Simulation summary

[DD-RSH-CAM] Cs2ZrCl6 (cesium zirconium chloride) (P-3m1): calculated electronic band gap = 6.96 eV; vs expt.: Cs2ZrCl6 (Fm-3m): optical gap 4.77 eV (nanostructure, UV-visible absorption onset)
[MACE-MPA-0 (machine-learned potential)] Mg3CdO4 (C2/m): ΔE_f = -2.36 eV atom⁻¹
[r2SCAN] F6 Pb1 W1 (R-3): electronic DOS in a window of about ±0.2 eV centered on the Fermi energy = 1.789 states/eV per atom
[SCAN] Ga1 Hf1 Rh1 Ru1 (F-43m): V/N = 14.8 Å³/atom
[WC] Ag2ZnSnS4 (I-42m), +0.5% biaxial strain in the (001) plane (remark: without LO-TO splitting): highest-frequency Γ mode without LO–TO splitting = 329 1/cm
[PBEsol] Co1 Cu2 In2 (P3m1), pressurized to 4 GPa: wavenumber of the lowest-lying optical phonon at the Brillouin zone centre (negative if imaginary) = 103.7 1/cm
[HSE12+SOC] Y2NBi (P4/nmm), +2% biaxial strain in the (110) plane, other dimensions held: electronic DOS in a window of about ±0.2 eV centered on the Fermi energy = 0.025 states/eV per atom, strain energy = 10.77 meV per atom, half-trace of the in-plane stress tensor (compression negative) = 3.532 GPa
[r2SCAN+D3(BJ)-ATM] Be2 Cd1 Te4 Zn1 (Pm): V/N = 26.5 Å³/atom
[PBEsol] Ag2 Ca3 La3 Mg4 (Imm2): density ρ = 4.171 g/cm3, nearest-neighbor distance averaged over all atoms = 3.276 angstrom, a = 5.426 angstrom, b = 16.26 angstrom, c lattice constant = 7.669 angstrom, average distance between Mg and its 8 nearest neighbours = 3.342 angstrom
[AM05] Pd1 Pt1 Si4 (P4/mmm): V/N = 15.8 Å³/atom
[PET-OMat-S (machine-learned potential)] Cd4 Mg1 Se1 Te4 (Imm2): polycrystalline shear modulus in the Voigt-Reuss-Hill approximation = 13.40 GPa, E_VRH = 35.78 GPa, Voigt-Reuss-Hill Poisson ratio ν_VRH = 0.335, longitudinal wave velocity of the polycrystalline aggregate = 3.257 km s⁻¹, v_t (polycrystal) = 1.621 km s⁻¹, Debye temperature from elastic constants = 166.1 K
[MACE-MPA-0 (machine-learned potential)] Ag1 Na1 S1 (P4/nmm): wavenumber of the lowest-lying optical phonon at the Brillouin zone centre (negative if imaginary) = 55.27 1/cm
[PBEsol] Al1 Fe4 Ga1 Pt4 (P2/m): bulk modulus B = 204 GPa
[MS-PBEl] D019 trititanium aluminide: ΔE_f = -0.28 eV atom⁻¹; vs expt.: formation enthalpy -23.5 kcal/mol, or -0.255 eV/atom (298 K)
[HSE06] Ga1 P1 Pt5 (P4/mmm), [110] axis strained uniaxially by -4.5%: electronic DOS in a window of about ±0.2 eV centered on the Fermi energy = 0.137 states/eV per atom, strain energy = 39.81 meV per atom, uniaxial stress σ (positive in tension) = -20.37 GPa
[MACE-MPA-0+D3(BJ) (machine-learned potential)] GaNbO4 (gallium niobate) (I-4m2) (remark: without LO-TO splitting): highest-frequency Γ mode without LO–TO splitting = 640 1/cm
[HSE03] Al2 Fe3 Sn1 (P4/mmm) (remark: doubtful; without LO-TO splitting): highest-frequency Γ mode without LO–TO splitting = 295 1/cm
[HSE06] C2 Nb2 Si1 W1 (P63/mmc): second-order elastic constant C33 = 343.0 GPa, second-order elastic constant C44 = 176.1 GPa, Voigt-Reuss-Hill Poisson ratio ν_VRH = 0.316, longitudinal wave velocity of the polycrystalline aggregate = 6.656 km s⁻¹, v_t (polycrystal) = 3.455 km s⁻¹, Debye temperature from elastic constants = 496.3 K
[HSEsol] Ba1 Hg1 In1 Pd1 (R3m): second-order elastic constant C13 = 28.31 GPa, second-order elastic constant C33 = 53.56 GPa, second-order elastic constant C44 = 11.92 GPa, Voigt-Reuss-Hill Poisson ratio ν_VRH = 0.368, longitudinal wave velocity of the polycrystalline aggregate = 2.841 km s⁻¹, v_t (polycrystal) = 1.297 km s⁻¹
[BEEF-vdW] BaSrO4 (Cmmm), -0.5% biaxial strain in the (100) plane: strain energy = 0.463 meV per atom, half-trace of the in-plane stress tensor (compression negative) = -0.656 GPa
[r2SCAN] Co2 Ga1 Ru1 (Fm-3m): magnetic moment per atom = 1.22 μB per atom
[revPBE0] Al4 As1 In2 P3 Sb2 (C2): calculated electronic band gap = 1.82 eV
[HISS] Cd4 Mo1 (Im-3m): V/N = 28.5 Å³/atom
[r2SCAN] Al1 K1 Te2 (C2/c): low-frequency dielectric constant = 7.9
[vdW-DF3-opt1] Ag1 Ga6 Zn1 (P4/mmm): calculated electronic band gap = 0.00 eV
[DD-r2SCANH+SOC] Al3 As5 B1 Ga1 (R3m), -1.5% (0001) biaxial strain: calculated electronic band gap = 1.00 eV
[r2SCAN+D3(BJ)-ATM] Li3NbO4 (lithium orthoniobate) (I4/mmm), -1.5% (110) biaxial strain: wavenumber of the lowest-lying optical phonon at the Brillouin zone centre (negative if imaginary) = -79.02 1/cm, one-third of the trace of the high-frequency dielectric tensor = 4.562, long-wavelength index of refraction (isotropic average) = 2.136
[SG4] LiLuNiSn (F-43m): V/N = 16.3 Å³/atom
[HSE06] Cu2 Mn1 O4 Zr1 (Amm2) (remark: doubtful): calculated electronic band gap = 1.42 eV
[HSE03] Sb1 Zr2 (I4/mmm): calculated electronic band gap = 0.00 eV
[evGW0@r2SCAN] Bi1 Co2 Sb1 Zr2 (P-4m2), superlattice with a 1 + 1 repeat: calculated electronic band gap = 1.00 eV
[PET-OMat-S (machine-learned potential)] ordered TcAs1.5P2.5 (P1): V/N = 17.4 Å³/atom